Computed values

We ran HSEsol on a neutral In vacancy in trigonal Ga3InN4 (space group P3m1) (32-atom simulation cell) (remark: doubtful) and found that its calculated widest gap near the Fermi level is 0.722 eV and its net spin moment of the cell is 3 μB. Measurements on Ga3InN4 (alloy, P63mc) find a band gap of 2.55 eV (film, 105 nm, 295 K, optical transmission).
We ran PBE0 on FeSi-type ruthenium monosilicide and found that its calculated widest gap near the Fermi level is 1.705 eV and its calculated gap between filled and empty levels is 1.705 eV. Experimentally, it has a band gap of 0.26 eV (electrical transport).
We ran DFT (LDA) on In substituting for Zn (site 1 of 2) in 4H-ZnS (space group P63mc) (1 in 16) (remark: doubtful: the moment doesn't fit the electron count, so bands are partly filled on this k-mesh) and found that its calculated widest gap near the Fermi level is 1.707 eV and its calculated gap between filled and empty levels is 0.000 eV. Measurements on undoped ZnS (4H, P63mc) find a band gap of 3.85 eV.
We ran DFT-HSE06 on W4Se5Te3 (space group P3m1) and found that its calculated widest gap near the Fermi level is 1.110 eV and its calculated gap between filled and empty levels is 1.110 eV.